Computed values

Task: estimate the GGA-PBEsol result for HfZrO4 (P-421m).
Answer: calculated direct band gap 3.769 eV

Q: What does SevenNet-0 (machine-learned potential) give for TiMoC2 (R3m)?
A: The formation energy per atom is -0.46 eV/atom.

Task: estimate the PET-OMat-S (machine-learned potential) result for Cu2Ga2SeTe3 (C2).
Answer: bulk modulus K 50 GPa

Task: estimate the r²SCAN+SOC result for CaFe2Al3 (P4/mmm).
Answer: N(E) within ~0.2 eV of E_F 0.519 states/eV per atom, largest single-site spin moment (m_max) 2.375 Bohr magnetons and magnitude of the largest atomic orbital magnetic moment 0.063 Bohr magnetons

Task: estimate the SevenNet-0 (machine-learned potential) result for Mg3Sc2Os (P4/mmm).
Answer: average volume per atom 20.7 Å^3/atom

Q: What does r²SCAN give for LaSe2 (Immm) ((010) biaxial strain, ε_∥ = +2.25%, ε_⊥ = 0) (remark: without LO-TO splitting)?
A: The ω_max(Γ) is 288 cm⁻¹.

Q: What does HSE06 give for Pd4Ni (I4/mmm) (-2% uniaxial strain along [110])?
A: The N(E) within ~0.2 eV of E_F is 0.474 states/eV per atom, the spin polarization ratio near the Fermi energy is -58.19 %, the largest single-site spin moment (m_max) is 1.364 Bohr magnetons, the strain energy E_s is 1.561 meV/atom and the axial stress under uniaxial loading (tensile positive) is -1.643 GPa.

Q: What does r²SCAN give for InAlBAs3 (Cm)?
A: The longitudinal sound velocity v_l (polycrystalline) is 5.443 km s⁻¹, the speed of sound (shear waves, polycrystal) is 3.166 km s⁻¹ and the Debye temperature (elastic) is 378.6 K.

Q: What does MACE-MPA-0 (machine-learned potential) give for MgZn5S2Se4 (Cm) (uniaxial [001] strain of -1%)?
A: The average volume per atom is 23.0 Å^3/atom.

Task: estimate the vdW-DF-cx result for MoO2I2 (C2/c) (6 GPa).
Answer: average volume per atom 21.8 Å^3/atom

In the lab, Ag2Te3Mo3O16 (C2) shows a volume of 14.22 Å³/atom (293 K, diffraction).
Task: estimate the GGA-PBEsol result for Ag2Te3Mo3O16 (C2).
Answer: average volume per atom 13.7 Å^3/atom

Q: What does LDA give for CoPt8 (I4/mmm) ((001) biaxial strain, ε = +0.75%)?
A: The calculated band gap is 0.00 eV.

Q: What does GGA-PBEsol give for Sr4Sb2O (I4mm) (+2.4% biaxial strain in the (001) plane)?
A: The average volume per atom is 30.6 Å^3/atom.

Task: estimate the MACE-MPA-0 (machine-learned potential) result for CdHg2ZnTe2S2 (Cm).
Answer: average volume per atom 29.8 Å^3/atom

Q: What does PET-OMat-S (machine-learned potential) give for In4GaAs3Sb2 (R3m) (3 GPa)?
A: The average volume per atom is 29.4 Å^3/atom.

Task: estimate the LDA result for Mn3Mo (Immm) (remark: doubtful).
Answer: magnetic moment 1.12 μ_B/atom